DFT results

CHfN3Ti3 (Amm2) by PET-OMat-S (machine-learned potential) -> G_VRH 161.1 GPa, E_VRH 398.4 GPa
ordered AlP0.25As0.75 (Pmm2) by GFN1-xTB (tight binding) -> G_VRH 30.53 GPa, E_VRH 79.71 GPa, Hill-averaged Poisson ratio 0.305, calculated Vickers hardness (empirical relation) 4.610 GPa, longitudinal sound speed in the polycrystalline material 5.578 km s⁻¹, transverse elastic wave velocity in the polycrystal 2.952 km s⁻¹
rock-salt BaO (Fm-3m) by rigid-ion Morse (force field) -> G_VRH 29.22 GPa, E_VRH 74.94 GPa, C11 137.9 GPa, C12 17.12 GPa, C44 17.12 GPa, Hill-averaged Poisson ratio 0.282 [expt.: shear modulus = 36.79 GPa (rock salt, 296 K, adiabatic, Hill average of single-crystal constants, ultrasonic pulse), C11 = 125.7 GPa (single crystal, 293 K, ultrasonic), C12 = 50 GPa, C44 = 34.4 GPa (cubic, single crystal, 298 K), Poisson's ratio = 0.282 (rock salt, 280 K, adiabatic, Hill average of single-crystal constants, ultrasonic pulse)]
ordered In0.75Ga0.25Te (Pm) by PET-MAD-S 1.6+D3(BJ) (machine-learned potential) -> G_VRH 14.53 GPa, E_VRH 36.67 GPa, Hill-averaged Poisson ratio 0.262
Cs2Se3 (Cmc21) by MACE-MPA-0 (machine-learned potential) (remark: doubtful: it relaxed to a cell whose proportions differ from the given one's by over 8%) -> G_VRH 4.50 GPa, E_VRH 11.92 GPa, Hill-averaged Poisson ratio 0.325, longitudinal sound speed in the polycrystalline material 2.077 km s⁻¹, transverse elastic wave velocity in the polycrystal 1.058 km s⁻¹, θD from the mean sound velocity 101.9 K
PbSnZn2 (Pm) by MACE-MPA-0 (machine-learned potential) (remark: doubtful) -> G_VRH 9.60 GPa, E_VRH 26.79 GPa, Hill-averaged Poisson ratio 0.396, longitudinal sound speed in the polycrystalline material 2.601 km s⁻¹, transverse elastic wave velocity in the polycrystal 1.081 km s⁻¹, θD from the mean sound velocity 127.9 K
skutterudite As3Ir by DFT (PBEsol) -> G_VRH 90.18 GPa, E_VRH 223.8 GPa, C11 276.1 GPa, C12 78.06 GPa, C44 84.72 GPa
LaCeAl2Sn2 (P-6m2) by PET-OMat-S (machine-learned potential) -> G_VRH 32.72 GPa, E_VRH 82.24 GPa, C11 108.7 GPa, C12 48.19 GPa, C13 39.40 GPa, C33 61.20 GPa
rock-salt CdS (Fm-3m) by DFT (PBE) -> G_VRH 33.97 GPa, E_VRH 88.18 GPa, C11 119.5 GPa, C12 49.44 GPa, C44 33.29 GPa [expt.: CdS (hexagonal, P63mc): shear modulus = 15 GPa (293 K, polycrystal average from single-crystal data), Young's modulus = 42 GPa (polycrystal, 293 K)]
CaF2 (Fm-3m) by PET-MAD-S 1.6+D3(BJ) (machine-learned potential) -> G_VRH 31.10 GPa, E_VRH 83.44 GPa, C11 148.4 GPa, C12 57.39 GPa, C44 24.00 GPa [expt.: shear modulus = 42.64 GPa (fluorite, single crystal, 293 K, Hill average from single-crystal constants, ultrasonic pulse), Young's modulus = 96 GPa, C11 = 164.6 GPa (fluorspar, single crystal, 298 K), C12 = 43.98 GPa (single crystal, 298 K), C44 = 33.8 GPa (fluorite, single crystal, 295.5 K, adiabatic)]
AsGa2In2Sb3 (Cm) by DFT (PBEsol) -> G_VRH 25.83 GPa, E_VRH 66.05 GPa, Hill-averaged Poisson ratio 0.278, calculated Vickers hardness (empirical relation) 3.901 GPa, longitudinal sound speed in the polycrystalline material 3.869 km s⁻¹, transverse elastic wave velocity in the polycrystal 2.144 km s⁻¹
GaSb (F-43m), on the lattice of InSb by DFT (PBEsol) -> G_VRH 21.38 GPa, E_VRH 44.88 GPa, C11 39.88 GPa, C12 4.97 GPa, C44 24.49 GPa, Hill-averaged Poisson ratio 0.050 [expt.: unstrained GaSb (sphalerite, F-43m): Poisson's ratio = 0.3; unstrained GaSb (zincblende, F-43m): shear modulus = 35.4 GPa (isotropic polycrystal average), Young's modulus = 88 GPa (isotropic polycrystal average)]
ordered Si0.125Ge0.875 (P-43m) by DFT (PBE) (remark: doubtful: the k-mesh, or the interpolation on it, may be too coarse) -> G_VRH 31.87 GPa, E_VRH 80.08 GPa, C11 95.86 GPa, C12 34.23 GPa, C44 32.59 GPa, Hill-averaged Poisson ratio 0.256
Bi3Lu4P (Pm-3m) by DFT (PBE) (remark: doubtful) -> G_VRH 32.21 GPa, E_VRH 82.13 GPa, C11 142.3 GPa, C12 20.09 GPa, C44 20.35 GPa, Hill-averaged Poisson ratio 0.275
GaMgNi2 (Fm-3m) by PET-OMat-S (machine-learned potential) -> G_VRH 35.59 GPa, E_VRH 97.39 GPa, C11 134.5 GPa, C12 117.3 GPa, C44 82.00 GPa, Hill-averaged Poisson ratio 0.368
Mg4HfSnO8 (C2/m) by MACE-MPA-0 (machine-learned potential) -> G_VRH 68.04 GPa, E_VRH 175.2 GPa, Hill-averaged Poisson ratio 0.287, longitudinal sound speed in the polycrystalline material 6.650 km s⁻¹, transverse elastic wave velocity in the polycrystal 3.632 km s⁻¹, θD from the mean sound velocity 526.5 K
cubic BaO3Ti (Pm-3m), pressure 4 GPa, Pm-3m symmetry before optimization by DFT (r2SCAN) -> G_VRH 126.7 GPa, E_VRH 313.4 GPa, C11 347.0 GPa, C12 124.5 GPa, C44 138.1 GPa [expt.: BaO3Ti (cubic, Pm-3m) at ambient pressure: Young's modulus = 120 GPa (ceramic, above Tc), C11 = 214 GPa, C12 = 140 GPa, C44 = 108 GPa (single crystal, paraelectric phase); BaO3Ti (tetragonal, P4mm) at ambient pressure: shear modulus = 67 GPa (293 K, polycrystal average from single-crystal data)]
Te2Zr (Pa-3) by PBE+D3(BJ) -> G_VRH 20.04 GPa, E_VRH 54.79 GPa, energy difference ΔE with respect to the octahedral 1T phase 296.8 meV/atom, Hill-averaged Poisson ratio 0.367, longitudinal sound speed in the polycrystalline material 3.828 km s⁻¹, transverse elastic wave velocity in the polycrystal 1.753 km s⁻¹
BaF6GaNa (P312) by PET-MAD-S 1.6 (machine-learned potential) -> G_VRH 21.31 GPa, E_VRH 56.20 GPa, C11 79.46 GPa, C12 41.88 GPa, C13 39.20 GPa, C33 67.30 GPa
Cd3Na2Te4 (P-43m) by PET-OMAD-S (machine-learned potential) -> G_VRH 7.51 GPa, E_VRH 20.72 GPa, C11 39.60 GPa, C12 23.21 GPa, C44 7.08 GPa
CdPdY (F-43m) by PET-MAD-S 1.6 (machine-learned potential) -> G_VRH 10.41 GPa, E_VRH 29.69 GPa, C11 98.05 GPa, C12 50.38 GPa, C44 5.53 GPa, Hill-averaged Poisson ratio 0.425
Ac4Ge2HgLi (R-3m) by PET-MAD-S 1.6 (machine-learned potential) -> G_VRH 7.60 GPa, E_VRH 21.55 GPa, C11 65.08 GPa, C12 38.97 GPa, C13 34.16 GPa, C33 53.81 GPa
Co3Pd (P-6m2) by PET-OMat-S (machine-learned potential) -> G_VRH 81.91 GPa, E_VRH 213.2 GPa, C11 302.5 GPa, C12 135.8 GPa, C13 103.7 GPa, C33 318.7 GPa
CaLi2MgO8P2 (P-3) by DFT (PBE) -> G_VRH 46.44 GPa, E_VRH 119.3 GPa, C11 159.4 GPa, C12 72.49 GPa, C13 53.85 GPa
Cl6CsKTe (F-43m) by PET-MAD-S 1.6 (machine-learned potential) -> G_VRH 6.99 GPa, E_VRH 17.73 GPa, C11 19.64 GPa, C12 9.33 GPa, C44 8.56 GPa, Hill-averaged Poisson ratio 0.269
ordered Cd0.5Hg0.5Se (P-4m2) by DFT (r2SCAN) -> G_VRH 14.32 GPa, E_VRH 39.28 GPa, C11 75.53 GPa, C12 32.23 GPa, C13 45.59 GPa, C33 60.74 GPa
CdO6Sn2Zn (R3) by SevenNet-0 (machine-learned potential) -> G_VRH 34.03 GPa, E_VRH 94.03 GPa, C11 239.3 GPa, C12 129.5 GPa, C13 84.78 GPa, C33 158.6 GPa
AlMg (R-3m) by MEAM (force field) -> G_VRH 23.63 GPa, E_VRH 61.24 GPa, C11 76.92 GPa, C12 32.32 GPa, C13 35.97 GPa, C33 89.40 GPa
AlAsIn2Sb2 (P3m1) by DFT (PBEsol) -> G_VRH 23.37 GPa, E_VRH 60.61 GPa, C11 84.64 GPa, C12 36.00 GPa, C13 28.18 GPa, C33 93.43 GPa
AlLiS2 (R3m) by PET-OMat-S (machine-learned potential) -> G_VRH 19.49 GPa, E_VRH 49.98 GPa, C11 88.49 GPa, C12 34.40 GPa, C13 16.42 GPa, C33 51.54 GPa
rutile O2Sn by MACE-MPA-0 (machine-learned potential) -> G_VRH 84.54 GPa, E_VRH 218.2 GPa, C11 218.9 GPa, C12 139.3 GPa, C13 130.1 GPa, C33 355.1 GPa [expt.: shear modulus = 101 GPa (single crystal, Voigt-Reuss-Hill average of ultrasonic elastic constants), Young's modulus = 263 GPa (298 K), C11 = 261.7 GPa (cassiterite (rutile structure), 298 K), C12 = 177.2 GPa (cassiterite (rutile structure), 298 K), C13 = 155.5 GPa (single crystal), C33 = 449.6 GPa (cassiterite (rutile structure), 298 K)]
ordered In0.5Ga0.5N (P3m1) by DFT (PBEsol) -> G_VRH 71.52 GPa, E_VRH 185.8 GPa, C11 249.0 GPa, C12 106.0 GPa, C13 92.15 GPa